DFT results

In2Ga4P5As in Pm, no. 6 was studied in MS2, where its theoretical largest spacing between adjacent energy levels near the Fermi level equals 1.213 eV and its theoretical gap between the highest occupied and lowest unoccupied levels equals 1.213 eV. Within HSE06@PBE, RbNa2BO3 in Pmmn, no. 59 is found to have a theoretical largest spacing between adjacent energy levels near the Fermi level of 4.933 eV and a theoretical gap between the highest occupied and lowest unoccupied levels of 4.933 eV. An Au-for-Pb substitution (site 2 of 2) in Pb3SnTe4 in P4/mmm, no. 123 (site fraction 1/12) was studied in PBE, where its theoretical largest spacing between adjacent energy levels near the Fermi level equals 0.209 eV and its theoretical gap between the highest occupied and lowest unoccupied levels equals 0.000 eV. delafossite CuAlO2 in R-3m was studied in PW91, where its theoretical largest spacing between adjacent energy levels near the Fermi level equals 1.942 eV and its theoretical gap between the highest occupied and lowest unoccupied levels equals 1.942 eV. A Hg-for-Li substitution (site 1 of 2) in Li2H2SeO5 in P21, no. 4 (x_Hg = 25%) was studied in PBE+D3(BJ), where its theoretical largest spacing between adjacent energy levels near the Fermi level equals 2.035 eV and its theoretical gap between the highest occupied and lowest unoccupied levels equals 0.000 eV. When undoped MgO (rock salt, Fm-3m) is measured, the band gap is 7.7 eV. Within HSE06, a neutral Mg vacancy in MgO in Fm-3m (32-atom cell) is found to have a theoretical largest spacing between adjacent energy levels near the Fermi level of 6.216 eV, a theoretical gap between the highest occupied and lowest unoccupied levels of 0.000 eV, a net spin magnetization integrated over the cell of 1.982 Bohr magnetons and a largest atomic spin magnetic moment of 0.199 Bohr magnetons. Within LDA, GaAlAs2 in P1 is found to have a theoretical largest spacing between adjacent energy levels near the Fermi level of 0.951 eV and a theoretical gap between the highest occupied and lowest unoccupied levels of 0.951 eV. Tl3VSe4 in I-43m, no. 217 was studied in LDA, where its theoretical largest spacing between adjacent energy levels near the Fermi level equals 1.489 eV and its theoretical gap between the highest occupied and lowest unoccupied levels equals 1.489 eV. Within HSE06@PBE, Mg3CdZn2O6 in Pm is found to have a theoretical largest spacing between adjacent energy levels near the Fermi level of 2.814 eV and a theoretical gap between the highest occupied and lowest unoccupied levels of 2.814 eV. A neutral Al-on-P antisite (site 2 of 2) in In3Al2P2As3 in Cm, no. 8 (30 atoms/cell) was studied in r2SCAN+D4, where its theoretical largest spacing between adjacent energy levels near the Fermi level equals 0.560 eV and its theoretical gap between the highest occupied and lowest unoccupied levels equals 0.000 eV. Measurements on undoped ZnGeP2 (chalcopyrite, I-42d) find a band gap of 2.2 eV (298 K). Within LDA, an Au-for-Zn substitution in chalcopyrite-type zinc germanium diphosphide (x_Au = 25%) is found to have a theoretical largest spacing between adjacent energy levels near the Fermi level of 0.645 eV and a theoretical gap between the highest occupied and lowest unoccupied levels of 0.000 eV. O1-NiO2 in P-3m1 was studied in HSE03, where its theoretical largest spacing between adjacent energy levels near the Fermi level equals 2.149 eV and its theoretical gap between the highest occupied and lowest unoccupied levels equals 2.149 eV. GeSi7 in R3m was studied in PBEsol, where its theoretical largest spacing between adjacent energy levels near the Fermi level equals 0.424 eV and its theoretical gap between the highest occupied and lowest unoccupied levels equals 0.424 eV. SbBr3 (antimony(III) bromide) in R-3, no. 148 was studied in HSE06@PBE, where its theoretical largest spacing between adjacent energy levels near the Fermi level equals 3.483 eV and its theoretical gap between the highest occupied and lowest unoccupied levels equals 3.483 eV. As measured, AgAlS2 (I-42d) has a band gap of 3.19 eV (single crystal, 300 K, thermoreflectance). chalcopyrite silver aluminum disulfide in I-42d, no. 122 was studied in LAK, where its theoretical largest spacing between adjacent energy levels near the Fermi level equals 2.917 eV and its theoretical gap between the highest occupied and lowest unoccupied levels equals 2.917 eV. A Fe-for-Si substitution in GeSiO4 in Cmmm, no. 65 (site fraction 1/4) was studied in B3LYP, where its theoretical largest spacing between adjacent energy levels near the Fermi level equals 2.244 eV, its theoretical gap between the highest occupied and lowest unoccupied levels equals 2.244 eV, its net spin magnetization integrated over the cell equals 2 Bohr magnetons and its largest atomic spin magnetic moment equals 1.817 Bohr magnetons. In the lab, Zn0.75Mg0.25S (alloy, P63mc) shows a band gap of 3.95 eV (film, 300 K, optical transmission). Within PBEsol, a neutral S-site vacancy (site 3 of 4) in MgZn3S4 in P3m1, no. 156 ((0001)-oriented, in-plane biaxial strain of +1%, supercell size 32 atoms) is found to have a theoretical largest spacing between adjacent energy levels near the Fermi level of 1.879 eV and a theoretical gap between the highest occupied and lowest unoccupied levels of 1.879 eV. In the lab, LiNbO3 (R3c) shows an optical gap of 3.94 eV (ferroelectric, congruent, UV-VIS absorption). Within HSE06@PBE, rhombohedral lithium metaniobate in R3c, no. 161 is found to have a theoretical largest spacing between adjacent energy levels near the Fermi level of 5.467 eV and a theoretical gap between the highest occupied and lowest unoccupied levels of 5.467 eV. Within r2SCAN, Al3PAs2 in Cm, no. 8 is found to have a theoretical largest spacing between adjacent energy levels near the Fermi level of 1.787 eV and a theoretical gap between the highest occupied and lowest unoccupied levels of 1.787 eV. Experimentally, undoped CdS (P63mc) has a band gap of 2.45 eV (298 K). Within PBE, a Hg-for-Cd substitution in CdS (cadmium(II) sulfide) in I-4m2, no. 119 (doped at 1 in 16, biaxially strained by +2% in the (001) plane) is found to have a theoretical largest spacing between adjacent energy levels near the Fermi level of 0.818 eV and a theoretical gap between the highest occupied and lowest unoccupied levels of 0.818 eV. Within PBE0@PBE, GeSi5N8 in I-4, no. 82 is found to have a theoretical largest spacing between adjacent energy levels near the Fermi level of 5.705 eV and a theoretical gap between the highest occupied and lowest unoccupied levels of 5.705 eV. Within PBEsol, a Cd-for-Al substitution (site 1 of 4) in Al7PAs6 in Cm, no. 8 (site fraction 1/14) is found to have a theoretical largest spacing between adjacent energy levels near the Fermi level of 1.271 eV and a theoretical gap between the highest occupied and lowest unoccupied levels of 0.000 eV. Sc4AlInN6 in C2/m, no. 12 was studied in vdW-DF-cx, where its theoretical largest spacing between adjacent energy levels near the Fermi level equals 0.932 eV and its theoretical gap between the highest occupied and lowest unoccupied levels equals 0.932 eV. Within LDA, Cl substituting for S (site 2 of 3) in Ga8Se5S3 in P1 (1 in 6) (remark: doubtful) is found to have a theoretical largest spacing between adjacent energy levels near the Fermi level of 0.449 eV.